Computed values

## rocksalt niobium monocarbide
BEEF-vdW, with its ensemble's spread results
enthalpy of formation: -0.5 eV atom⁻¹
measured: formation enthalpy -33.7 kcal/mol (B1, 298 K)

## rocksalt calcium selenide
optB86b-vdW results
volume: 26 Å³ per atom

## BaTiSi₃O₉ (P6̄c2, #188)
rev-vdW-DF2 results
compression modulus: 114 GPa
measured: bulk modulus 117.9 GPa (benitoite, low-pressure hexagonal, single crystal, single-crystal X-ray diffraction compression)

## Ca3Ga3TaSi2O14 (P321)
r²SCAN0 results
calculated minimum direct energy gap: 7.28 eV

## antifluorite magnesium stannide
rVV10 results
enthalpy of formation: -0.2 eV atom⁻¹
measured: formation enthalpy -76.57 kJ/mol

## lithium azide (C2/m, #12)
LDA, Reuss's bound, as under hydrostatic pressure results
compression modulus: 44 GPa
measured: bulk modulus 19.1 GPa (equation of state)

## OsSe2 (Pa-3)
r²SCAN results
length of lattice vector a: 5.974 Å
measured: a = 5.93 Å (C2 (pyrite type))

## zircon-type cerium orthovanadate
HSE06+D3 results
shear modulus of a randomly oriented polycrystal: 39.7 GPa
aggregate Young's modulus: 108 GPa
isotropic Poisson's ratio: 0.358
elastic tensor component C11: 225 GPa
elastic tensor component C12: 40.4 GPa
elastic tensor component C13: 82.0 GPa

## KY(TeO₃)₂ (Pnma, #62)
vdW-DF-cx results
length of lattice vector a: 13.397 Å
unit-cell edge length b: 6.050 Å
length of lattice vector c: 8.415 Å
measured: a = 13.563, b = 5.991, c = 8.56 Å (298 K, diffraction, on the paper's own axes)

## zincblende gallium(III) phosphide
rev-vdW-DF2 results
length of lattice vector a: 5.484 Å
measured: a = 5.451 Å (powder X-ray diffraction)

## CsIO3 (R3m)
HSE06 results
enthalpy of formation: -0.9 eV atom⁻¹
measured: CsIO3 (phase not stated): formation enthalpy -526.3 kJ/mol (298 K)

## monoclinic zinc diarsenide, r²SCAN-relaxed geometry
DD-RSH-CAM with spin-orbit coupling results
calculated minimum direct energy gap: 0.91 eV
measured: band gap 0.9 eV (298 K)

## Ag3PO4 (P-43n)
r²SCAN+D4 results
volume: 13 Å³ per atom
measured: volume 13.68 Å³/atom (diffraction)

## VCo₃ (P6₃/mmc, #194)
RPBE results
volume: 11 Å³ per atom
measured: VCo3 (P6/mmm): volume 11.21 Å³/atom (diffraction)

## beta-triniobium octabromide
vdW-DF-cx results
volume: 25 Å³ per atom
measured: volume 25.64 Å³/atom (diffraction)

## rubidium hexafluorozirconate (P3̄m1, #164)
r²SCAN+rVV10 results
remark: the highest polar mode's
TO phonon frequency at Γ: 505 cm^-1

## Eu2ZnGe2OS6 (P-421m)
vdW-DF-cx results
calculated bandgap energy: 0.0 eV
measured: band gap 2.35 eV (powder, diffuse reflectance)

## beta-palladium hydride
PBE+D3 results
length of lattice vector a: 4.078 Å
measured: a = 4.1 Å (NaCl type, approximate value)

## KCu₄AsS₄ (P2₁, #4)
rVV10 results
length of lattice vector a: 6.551 Å
unit-cell edge length b: 6.476 Å
length of lattice vector c: 9.662 Å
angle between the a and c axes: 102.30 degrees

## CaGeO3 perovskite (Pnma)
PBE0 results
volume: 10 Å³ per atom
measured: volume 10.32 Å³/atom (diffraction)

## B2 nickel monoaluminide (Pm3̄m, #221)
BLYP results
compression modulus: 144 GPa
measured: bulk modulus 166 GPa

## La₃CuGeSe₇ (P6₃, #173)
MS2 results
enthalpy of formation: -1.5 eV atom⁻¹

## zincblende indium(III) arsenide (F4̄3m, #216)
vdW-DF3-opt2 results
remark: without LO-TO splitting
ω_max(Γ): 204 cm^-1
measured: highest zone-centre phonon 215 cm⁻¹ (polycrystal, far-infrared reflectivity)

## Ga₄SnS₇ (Pc, #7)
r²SCAN results
enthalpy of formation: -0.8 eV atom⁻¹

## half-Heusler TiNiSb
r²SCAN+D3 results
enthalpy of formation: -0.6 eV atom⁻¹

## TlHgCl₃ (Pnma, #62)
B3LYP results
remark: it relaxed far from the starting structure
calculated bandgap energy: 4.3 eV
measured: band gap 2.74 eV (single crystal, 292 K, optical absorption edge)

## α-arsenic tritelluride
vdW-DF-cx results
enthalpy of formation: 0.0 eV atom⁻¹
measured: formation enthalpy -9 kcal/mol (298 K)

## perovskite RbMnF3 (Pm-3m)
RPBE results
volume: 17 Å³ per atom

## BiCu₃O₂(SeO₃)₂Cl francisite
PBE0 results
magnetic moment per atom: 0.2 μB/atom

## strontianite (strontium carbonate)
PBE, Reuss's bound, as under hydrostatic pressure results
compression modulus: 54 GPa
measured: bulk modulus 59 GPa (strontianite (aragonite type), single crystal, 298 K, adiabatic, aggregate from single-crystal stiffnesses, Brillouin spectroscopy)

## Ni2ZrSn (Fm-3m)
revPBE+D3 results
enthalpy of formation: -0.6 eV atom⁻¹

## K3Mo10O30 (C2/m)
r²SCAN results
volume: 14 Å³ per atom
measured: volume 14.08 Å³/atom (diffraction)